{"compound": "MoCo3", "space_group": "Pmmn", "method": "DFT (PBEsol)", "volume per atom [Å³ per atom]": 11.1, "experiment": "MoCo3 (P63/mmc): volume = 11.69 Å³/atom (diffraction)"}
{"compound": "Zn7Cu", "space_group": "Fmmm", "system": "-4.5% biaxial strain in the (010) plane", "method": "TASK", "remark": "doubtful: the k-mesh, or the interpolation on it, may be too coarse", "N(E) within ~0.2 eV of EF [states/eV per atom]": 0.236}
{"compound": "ordered Mg0.25Zn0.75O", "space_group": "Cm", "method": "LAK", "electron band mass [m_0]": 0.26}
{"compound": "Heusler MgNi2Sb", "method": "DFT-LDA", "remark": "doubtful: it includes the strain energy of another functional's geometry", "E_form [eV per atom]": -0.26}
{"compound": "WPO5", "space_group": "C2/c", "method": "DFT (PBEsol)", "N(E) within ~0.4 eV of EF [states/eV per atom]": 0.408}
{"compound": "B2 nickel monoaluminide", "method": "RPA@r2SCAN", "E_form [eV per atom]": -0.59, "experiment": "formation enthalpy = -117 kJ/mol, or -0.606 eV/atom"}
{"compound": "Ta6WSi", "space_group": "Pm-3", "method": "HSE06 hybrid DFT", "volume per atom [Å³ per atom]": 17.2}
{"compound": "iron oxybromide", "space_group": "P2/c", "method": "rVV10", "remark": "doubtful: the gap is so narrow that the bands may be inverted", "hole effective mass (harmonic mean over directions) [m_0]": 1.079}
{"compound": "Ba2CoCrO5", "space_group": "Ima2", "method": "r2SCAN meta-GGA", "magnetic moment [Bohr magnetons per atom]": 0.00}
{"compound": "PbSn2ZnTe4", "space_group": "P4mm", "system": "at 4 GPa", "method": "HSE06 hybrid DFT", "calculated energy band gap [eV]": 0.00}
{"compound": "RbPbBi", "space_group": "P6_3mc", "system": "(11-20) in-plane biaxial strain of +2%", "method": "evGW0@r2SCAN", "calculated energy band gap [eV]": 0.42}
{"compound": "C4H10Cl2N10Zn", "space_group": "C2/c", "system": "(001) in-plane biaxial strain of +3.6%", "method": "HSE06+D3", "volume per atom [Å³ per atom]": 11.6, "experiment": "unstrained C4H10Cl2N10Zn (C2/c): volume = 11.06 Å³/atom (120 K, diffraction)"}
{"compound": "FePd6Co", "space_group": "P4/mmm", "method": "DFT (PBEsol)", "D_calc [g/cm³]": 11.30, "mean nearest-neighbour distance [Å]": 2.693, "cell length a [Å]": 3.810, "unit-cell edge length c [Å]": 7.630, "mean Co-site bond distance (CN = 12) [Å]": 2.693}
{"compound": "Rb3KIn4P4H4", "space_group": "R3m", "method": "PET-OMAD-S (machine-learned potential)", "E_form [eV per atom]": -0.30}
{"compound": "In3GaTeS3", "space_group": "Pm", "system": "+0.5% biaxial strain in the (001) plane", "method": "DFT (PBEsol)", "calculated energy band gap [eV]": 0.72}
{"compound": "CdCu2O3", "space_group": "Cmmm", "method": "PBEsol+DMFT", "maximum long-time d-shell magnetic moment in the paramagnetic phase [μB]": 0.794, "largest instantaneous d-electron local moment [μB]": 0.921}
{"compound": "Hf2Ge", "space_group": "I4/mcm", "system": "(110) in-plane biaxial strain of -0.8%", "method": "EV93", "N(E) within ~0.2 eV of EF [states/eV per atom]": 0.382}
{"compound": "Mo3Fe", "space_group": "Pm-3n", "method": "HISS", "remark": "doubtful", "spin polarisation of the electronic states near the Fermi level [%]": 22.02}
{"compound": "CrMn2", "space_group": "Fd-3m", "method": "WC", "remark": "doubtful: it includes the strain energy of another functional's geometry", "E_form [eV per atom]": 0.10}
{"compound": "La5Ag4Cd", "space_group": "P4/mmm", "method": "DFT (PBEsol)", "volume per atom [Å³ per atom]": 26.9}
{"compound": "InGa6P7", "space_group": "I-4m2", "method": "DFT (PBEsol)", "electron band mass [m_0]": 0.29}
{"compound": "MgPtSi", "space_group": "Pnma", "method": "TM", "N(E) within ~0.4 eV of EF [states/eV per atom]": 0.300}
{"compound": "cesium nickel bromide", "space_group": "P6_3/mmc", "method": "PBEsol+DMFT", "calculated energy band gap [eV]": 4.58}
{"compound": "Sb6AlN3As4", "space_group": "R3m", "method": "rMS-RPBEl", "remark": "doubtful: it includes the strain energy of another functional's geometry", "E_form [eV per atom]": 0.37}
{"compound": "CuInOTe", "space_group": "P4/nmm", "method": "DFT (PBEsol)", "N(E) within ~0.2 eV of EF [states/eV per atom]": 0.325}
{"compound": "Au3Ag4Pd2In3", "space_group": "P3m1", "method": "HSE06 hybrid DFT", "volume per atom [Å³ per atom]": 18.5}
{"compound": "Ta5Cr4Co", "space_group": "P4/mmm", "method": "r2SCAN meta-GGA", "calculated energy band gap [eV]": 0.00}
{"compound": "ZrMoN2", "space_group": "P4/mmm", "method": "DFT (PBEsol)", "D_calc [g/cm³]": 8.250, "mean nearest-neighbour distance [Å]": 2.209, "cell length a [Å]": 3.123, "unit-cell edge length c [Å]": 4.439, "mean Zr-site bond distance (CN = 6) [Å]": 2.212}
{"compound": "RbClF6", "space_group": "R-3m", "system": "in the unit cell of KClF6", "method": "DD-RSH-CAM", "calculated direct gap Eg,dir [eV]": 7.245}
{"compound": "cubic cesium lead bromide", "space_group": "Pm-3m", "method": "DFT-LDA", "electron band mass [m_0]": 0.18}
{"compound": "Mg3YTe4", "space_group": "Cmmm", "method": "DFT (PBEsol)", "reflectance (589 nm) [%]": 25.48, "real part of the complex refractive index at 589 nm": 3.011, "589 nm extinction coefficient": 0.270, "real part of the complex refractive index at 193 nm": 1.151, "193 nm extinction coefficient": 2.272}
{"compound": "AuRhO2", "space_group": "R-3m", "system": "sheared by +3.6% between the [1-100] and [0001] axes", "method": "SCAN0", "remark": "doubtful", "calculated direct gap Eg,dir [eV]": 3.452}